Calculated properties

HSE06@PBE predicts that ordered Sn$_{0.5}$Ge$_{0.25}$Si$_{0.25}$O$_2$ (P$\bar{1}$) has a computed band gap E$_g$ of 3.40 eV.
DFT-PBEsol gives the (100) surface of W$_3$Ge$_2$Si$_4$ (Fmm2) (6.9 Å film) an average nearest-neighbor distance ⟨d$_{NN}$⟩ of 2.540 Å, an extent of the slab's atomic coordinates along the surface normal of 5.031 Å and a shortest interatomic distance d$_{min}$ of 2.474 Å.
DFT-PBEsol gives a 2D slab of PbBrI (P3m1) (2 layers) a computed band gap E$_g$ of 2.50 eV.
DFT-PBEsol gives the (11$\bar{2}$0) surface of SrCeO$_3$ (P3m1) (5.7 Å film) an ionization potential of 4.24 eV.
DFT (LDA) predicts that Ba$_2$ZrPbO$_6$ (I4/m) (remark: doubtful) has a hole eff. mass (directional harmonic avg.) of 2.827 m₀.
SevenNet-0+D3(BJ) (machine-learned potential) predicts that xenotime-type ScAsO$_4$ has a formation enthalpy of -2.34 eV atom⁻¹.
SCAN predicts that ordered Al$_{0.25}$In$_{0.5}$Ga$_{0.25}$P (Pm) has a cell volume per atom of 22.7 Å³/atom.
DFT-PBEsol predicts that the (001) surface of LaRhO3 (Pnma) (8.1 Å film) has an E$_{vac}$ − E$_F$ of 4.22 eV.
DFT (LDA) predicts that the (0001) surface of β-Si$_3$N$_4$ (P6$_3$/m) (7.3 Å film) (remark: doubtful: it includes the strain energy of another functional's geometry) has a γ$_{surf}$ of 3.12 J m⁻². In experiments on Si3N4 (phase not stated), the mean surface energy is 1.8 J/m² (clean powder surface).
GFN1-xTB (tight binding) gives a 2D slab of NbMoSe$_4$ an electronic DOS in a window of about ±0.4 eV centered on the Fermi energy of 0.711 states/eV per atom.
vdW-DF gives a V$_{\mathrm{Ti}}^{0}$ center in ε-Ti$_2$N (P4$_2$/mnm) (24-atom cell, Ti-rich) (remark: doubtful: it includes the strain energy of another functional's geometry) a ΔE$_f$ of 3.13 eV.
PET-MAD-S 1.6 (machine-learned potential) predicts that ordered Al$_{0.625}$In$_{0.25}$Ga$_{0.125}$As (I$\bar{4}$m2) has a bulk modulus of 64 GPa.
r2SCAN+rVV10 predicts that a 2D slab of AlBr$_3$ (C2/m) (2 layers) has a conduction band minimum below the vacuum level of 2.88 eV.
rSCAN predicts that ordered Al$_{0.75}$In$_{0.25}$ (Pm$\bar{3}$m) has a cell volume per atom of 18.5 Å³/atom.
DFT-PBE predicts that a neutral Ge vacancy in Ge3Si3N8 (R3) (28-atom cell) has a net μ$_{spin}$ per cell of 4 μB and a maximum site-projected spin moment of 0.508 μB.
r2SCAN+D3(BJ)-ATM predicts that a 2D slab of WSeS (C2/m) (4 layers) has an ionization potential of 5.13 eV.
DFT-PBEsol predicts that a neutral P-on-Co antisite in CaCo2P2 (I4/mmm) (25-atom cell) has an electronic DOS in a window of about ±0.4 eV centered on the Fermi energy of 0.593 states/eV per atom, a spin polarization ratio near the Fermi energy of 2.16 % and a maximum site-projected spin moment of 0.568 μB.
HSE06+D3(BJ) predicts that the (11-20) surface of delafossite CuInO2 (R-3m) (6.7 Å film) has a computed minimum direct band gap of 1.442 eV.
DFT (LDA) predicts that a 2D slab of Sc$_2$Ge$_2$Se$_5$ (P$\bar{3}$m1) (1 layer) has a conduction band minimum below the vacuum level of 5.19 eV.
DFT-PBE predicts that a neutral Sn vacancy in GeSi3C3Sn (Pmm2) (32-atom cell) has an electronic DOS in a window of about ±0.4 eV centered on the Fermi energy of 0.152 states/eV per atom.
RPBE gives wurtzite CdSe a computed maximum bandgap in the neighbourhood of the Fermi energy of 0.679 eV and a computed highest occupied to lowest unoccupied eigenvalue gap of 0.679 eV. When CdSe (P63mc) is measured, the band gap is 1.7 eV (300 K).
DFT-PBEsol predicts that the (100) surface of orthorhombic PtSi (Pnma) (11.1 Å film) has a γ$_{surf}$ of 1.74 J m⁻².
DFT-PBEsol gives the (11$\bar{2}$0) surface of CuPt-type In$_{0.5}$Al$_{0.5}$P (8.0 Å film) an average nearest-neighbor distance ⟨d$_{NN}$⟩ of 2.389 Å, an extent of the slab's atomic coordinates along the surface normal of 6.754 Å and a shortest interatomic distance d$_{min}$ of 2.336 Å.
AM05 gives ordered W$_{0.5}$Mo$_{0.5}$GeSi (C2/m) (remark: doubtful: it includes the strain energy of another functional's geometry) a formation enthalpy of -0.33 eV atom⁻¹.
MS2 predicts that the (001) surface of tetragonal BaO$_2$ (13.8 Å film) has a computed band gap E$_g$ of 2.75 eV.
HSEsol predicts that SnBiSbTe$_4$ (R3m) has a computed minimum direct band gap of 0.435 eV.
rev-vdW-DF2 gives SrSi (Cmcm) (remark: doubtful: it includes the strain energy of another functional's geometry) a formation enthalpy of -0.46 eV atom⁻¹. Measurements on SrSi (Cmcm) find a formation enthalpy of -103.4 kJ/mol (powder, 298 K, Knudsen effusion mass spectrometry and weight loss).
HSE06@PBE gives the (11-20) surface of RbLuOS (R3m) (3.7 Å film) a computed minimum direct band gap of 3.822 eV.
DFT-r2SCAN gives the (11$\bar{2}$0) surface of LaY (R3m) (3.7 Å film) a γ$_{surf}$ of 1.01 J m⁻².
DFT-PBEsol predicts that TiTaC (Imma) has an electronic DOS in a window of about ±0.4 eV centered on the Fermi energy of 0.625 states/eV per atom, a Voigt–Reuss–Hill shear modulus of 48.41 GPa and a VRH-averaged elastic modulus E of 134.3 GPa.
DFT-PBE gives the (11-20) surface of HfSiC2 (R3m) (9.9 Å film) a γ$_{surf}$ of 1.35 J m⁻².
DFT-PBE gives the (100) surface of IrCo$_2$Pt (I$\bar{4}$m2) (7.3 Å film) an electronic DOS in a window of about ±0.2 eV centered on the Fermi energy of 1.522 states/eV per atom, a spin polarization ratio near the Fermi energy of -30.15 % and a maximum site-projected spin moment of 1.869 μB.